Task: estimate the PBEsol result for Au (Fm-3m).
Answer: volume 17 Å³/atom
In experiments on it, the volume is 16.96 Å³/atom (diffraction).

Q: What does PBEsol give for orthorhombic K2Li2SnTe4 (Fmm2)?
A: The volume is 31 Å³/atom.

Q: What does r2SCAN give for hexagonal LaScNi4 (P6/mmm)?
A: The volume is 17 Å³/atom.

Q: What does r2SCAN give for hexagonal Hf6GaSb2 (P-62m)?
A: The volume is 21 Å³/atom.

Task: estimate the HSE06 result for orthorhombic TiWGe2Si2 (F222).
Answer: volume 15 Å³/atom

Task: estimate the PBEsol result for tetragonal Sc2ZrTiCo4 (P4/mmm).
Answer: volume 14 Å³/atom

Task: estimate the HSE06 result for tetragonal Zr3TiPt4Pd8 (I4/mmm).
Answer: volume 16 Å³/atom

Q: What does MACE-MPA-0 (machine-learned potential) give for cubic Co (Fm-3m)?
A: The volume is 11 Å³/atom.
When it is measured, the volume is 11.13 Å³/atom (diffraction).

Q: What does HISS+SOC give for trigonal HfZrO (P3m1)?
A: The volume is 16 Å³/atom.

Task: estimate the SevenNet-l3i5 (machine-learned potential) result for trigonal ScTlGeBr6 (P312).
Answer: volume 36 Å³/atom

Q: What does HSE06 give for rhombohedral CsLuTe2 (R-3m)?
A: The volume is 38 Å³/atom.

Q: What does LDA give for monoclinic In2Ga3BAs6 (Pm)?
A: The volume is 22 Å³/atom.

Task: estimate the PBEsol result for orthorhombic ordered Cd0.25Hg0.75As2 (C222).
Answer: volume 25 Å³/atom

Q: What does PET-OMat-S (machine-learned potential) give for orthorhombic MgZn2Te3 (Cmc2_1)?
A: The volume is 31 Å³/atom.

Task: estimate the r2SCAN+D3(BJ) result for tetragonal Hf2TiO6 (P4_2/mnm).
Answer: volume 12 Å³/atom

Q: What does PET-OMat-S (machine-learned potential) give for triclinic In4AlBP4As2 (P1)?
A: The volume is 23 Å³/atom.